First-principles data

Ga5P2As3 (space group #5) by M06-SX => calculated band gap 2.1 eV [measured: GaAs0.6P0.4 (alloy, F-43m): band gap = 1.91 eV (300 K)]